CuPt-ordered GaP0.5As0.5, neutral phosphorus-on-arsenic antisite, 28-atom cell | r2SCAN | theoretical widest gap near the Fermi level 1.289 eV | theoretical gap between filled and empty levels 1.289 eV [measured: undoped GaP0.5As0.5 (alloy, F-43m): band gap 2.05 eV]
ordered GaTe0.5Se0.5 (P6_3mc), selenium-site arsenic, 1 in 8 | r2SCAN (remark: doubtful: the moment doesn't fit the electron count, so bands are partly filled on this k-mesh) | theoretical widest gap near the Fermi level 0.457 eV | theoretical gap between filled and empty levels 0.000 eV [measured: GaTe0.5Se0.5 (alloy, monoclinic, C2/m): band gap 1.8 eV (nanostructure, photoluminescence)]
Si3H, two-dimensional (2D) nanosheet | HSE06@PBE | theoretical widest gap near the Fermi level 1.470 eV | theoretical gap between filled and empty levels 1.470 eV
ordered SnS1.5Se0.5 (P3m1), sulfur-site bromine (site 3 of 3), 1 in 12 | PBEsol+D3(BJ) | theoretical widest gap near the Fermi level 0.444 eV | theoretical gap between filled and empty levels 0.000 eV
ordered GaSe0.75S0.25 (P3m1) | HSE06 | theoretical widest gap near the Fermi level 1.849 eV | theoretical gap between filled and empty levels 1.849 eV
Cd3In2SnO8 (P1) | HSE06@PBE | theoretical widest gap near the Fermi level 1.486 eV | theoretical gap between filled and empty levels 1.486 eV
HfGeO4 (Cmmm) | HSE06@PBE | theoretical widest gap near the Fermi level 3.345 eV | theoretical gap between filled and empty levels 3.345 eV
Rb3Cr2Cl9 (P63/mmc) | HSEsol | theoretical widest gap near the Fermi level 3.904 eV | theoretical gap between filled and empty levels 3.904 eV | largest spin moment on one atom 2.678 μB
SnSi5C6 (P3m1), silicon-site germanium (site 2 of 5), 1 in 20 | HSE06@PBE | theoretical widest gap near the Fermi level 1.631 eV | theoretical gap between filled and empty levels 1.631 eV
PtTe2, platinum-site bismuth in a sheet, 1 in 12 | HSE06 | theoretical widest gap near the Fermi level 0.740 eV | theoretical gap between filled and empty levels 0.329 eV | net spin moment of the cell 1 μB | largest spin moment on one atom 0.089 μB
In4Ga3As7 (Cm) | HSEsol | theoretical widest gap near the Fermi level 0.369 eV | theoretical gap between filled and empty levels 0.369 eV
WMoS2Se2 (P3m1), neutral Cu interstitial, 24-atom cell | rev-vdW-DF2 | theoretical widest gap near the Fermi level 0.537 eV | theoretical gap between filled and empty levels 0.000 eV [measured: WMoS2Se2 (alloy, P63/mmc): optical gap 1.74 eV (nanostructure, UV-Vis absorbance)]
LiMnF3 (P6_322), neutral fluorine interstitial, 30-atom cell | SCAN (remark: not the ground state) | theoretical widest gap near the Fermi level 1.928 eV | theoretical gap between filled and empty levels 0.143 eV
3C-SiC (F-43m), silicon-site antimony, 1 in 16 | PBE (remark: doubtful: the moment doesn't fit the electron count, so bands are partly filled on this k-mesh) | theoretical widest gap near the Fermi level 1.284 eV | theoretical gap between filled and empty levels 0.000 eV [measured: undoped SiC (β, sphalerite, F-43m): band gap 2.3 eV (298 K)]
CdSeO3 (Pnma), oxygen-site nitrogen (1-fold site), 8.33% N | HSE06@PBE | theoretical widest gap near the Fermi level 2.202 eV | theoretical gap between filled and empty levels 1.977 eV | net spin moment of the cell 1 μB | largest spin moment on one atom 0.244 μB
LaLuO3 (P3m1) | HSE06 | theoretical widest gap near the Fermi level 5.648 eV | theoretical gap between filled and empty levels 5.648 eV [measured: LaLuO3 (Pnma): optical gap 5.6 eV (at an unstated temperature, on a single crystal)]
LiCaP (P31m) | HSE06@PBE | theoretical widest gap near the Fermi level 2.343 eV | theoretical gap between filled and empty levels 2.343 eV
ordered Ge1.5Si1.5N4 (Cc) | HSE06@PBE | theoretical widest gap near the Fermi level 4.723 eV | theoretical gap between filled and empty levels 4.723 eV
Si, substitutional antimony atom, 1.85% Sb | r2SCAN | theoretical widest gap near the Fermi level 0.774 eV | theoretical gap between filled and empty levels 0.000 eV [measured: undoped Si (Fd-3m): band gap 1.12 eV (298 K)]
SbBr3 (C2/m), bromine-site tellurium (site 2 of 2), 1 in 24 | SCAN | theoretical widest gap near the Fermi level 1.800 eV | theoretical gap between filled and empty levels 0.390 eV
InGaAl2P4 (Pm) | LDA | theoretical widest gap near the Fermi level 1.156 eV | theoretical gap between filled and empty levels 1.156 eV
KIF4 (Fmmm), iodine-site sulfur, 1 in 4 | PBEsol | theoretical widest gap near the Fermi level 1.286 eV | theoretical gap between filled and empty levels 1.286 eV
Sc3In2N5 (Immm) | r2SCAN | theoretical widest gap near the Fermi level 1.545 eV | theoretical gap between filled and empty levels 1.545 eV
ordered Sn0.5Ge0.5O2 (I4_1md) | PBE+D3(BJ) | theoretical widest gap near the Fermi level 0.607 eV | theoretical gap between filled and empty levels 0.607 eV
ZrOSe (P4/nmm), neutral zirconium-site vacancy, 24-atom cell | HSE03 | theoretical widest gap near the Fermi level 1.654 eV | theoretical gap between filled and empty levels 0.000 eV
Ge2SiN4 (I-42d), Bi substituting for Ge, 1 in 8 | PBE+D3 | theoretical widest gap near the Fermi level 0.617 eV | theoretical gap between filled and empty levels 0.000 eV
cubic CaF2, neutral lithium interstitial, 24-atom cell | PBEsol | theoretical widest gap near the Fermi level 6.520 eV | theoretical gap between filled and empty levels 0.000 eV [measured: undoped CaF2 (Fm-3m): band gap 12.6 eV]
Ga2Al3P4As (Cm), aluminum-site lead (site 2 of 3), 1 in 9 | vdW-DF-C09 | theoretical widest gap near the Fermi level 0.553 eV | theoretical gap between filled and empty levels 0.000 eV
Mg2Zn2TeSe3 (Fmm2), Ga substituting for Zn, 12.5% Ga | PBE | theoretical widest gap near the Fermi level 1.148 eV | theoretical gap between filled and empty levels 0.000 eV
ordered InSe0.5S0.5 (P3m1), indium-site cadmium (site 3 of 4), 1 in 16 | PBE+D3(BJ) (remark: doubtful: the moment doesn't fit the electron count, so bands are partly filled on this k-mesh) | theoretical widest gap near the Fermi level 0.270 eV | theoretical gap between filled and empty levels 0.000 eV
In2GaAlO6 (P-6m2), indium-site lead, 1 in 8 | HSE06 | theoretical widest gap near the Fermi level 1.799 eV | theoretical gap between filled and empty levels 0.000 eV
WMoSSe3 (P3m1) | PBEsol0 | theoretical widest gap near the Fermi level 1.962 eV | theoretical gap between filled and empty levels 1.962 eV